DFT results

Compound & Symmetry & Case & Functional & Average volume per atom [Å³ per atom] & experiment \\
\hline
Ca$_2$FeNbO$_6$ & P4/mmm, No. 123 & - & CHGNet 0.3.0 (machine-learned potential) & 12.7 & - \\
Sn$_3$GeO$_8$ & Pmmm, No. 47 & - & SevenNet-0 (machine-learned potential) & 11.9 & - \\
MnVN2Br2 & P-6m2 & -0.75% biaxial strain in the (0001) plane & rev-vdW-DF2 & 17.0 & - \\
TiSn$_3$S$_4$Se$_4$ & P3m1, No. 156 & - & SevenNet-0+D3(BJ) (machine-learned potential) & 22.7 & - \\
GeSi$_6$C & Pm, No. 6 & +0.8% uniaxial strain parallel to [010] & MACE-MPA-0 (machine-learned potential) & 18.0 & - \\
BaHf3O6 & P4/mmm & - & SevenNet-0 (machine-learned potential) & 14.1 & - \\
SnSiNSb & P3m1 & at 2 GPa & rev-vdW-DF2 & 23.6 & - \\
C54-TiSi$_2$ & - & +1.2% uniaxial strain parallel to [010] & DFT (PBE) & 14.3 & unstrained TiSi2 (Fddd): volume = 14.14 Å³/atom (diffraction) \\
NbCo & Pm-3m & - & r2SCAN meta-GGA & 14.8 & - \\
spinel MgSc$_2$S$_4$ & - & relaxed from I41/amd & DFT (PBEsol) & 21.1 & volume = 21.43 Å³/atom (diffraction) \\
MgAg$_2$ & Fd-3m, No. 227 & - & DFT (PBEsol) & 18.8 & - \\
Hf$_2$ZrNbO$_8$ & Pmm2, No. 25 & - & MACE-MPA-0 (machine-learned potential) & 11.3 & - \\
WHg$_3$ & I4/mmm, No. 139 & - & SevenNet-l3i5 (machine-learned potential) & 20.8 & - \\
Mg2AsI & R3m & +1.5% uniaxial strain along [11-20] & MACE-MPA-0 (machine-learned potential) & 32.3 & - \\
HfSi$_3$O$_8$ & C2, No. 5 & - & DFT (PBE) & 18.3 & - \\
Cd$_5$S$_4$Te & R3m, No. 160 & +1.5% uniaxial strain parallel to [0001] & Stillinger-Weber (force field) & 26.7 & - \\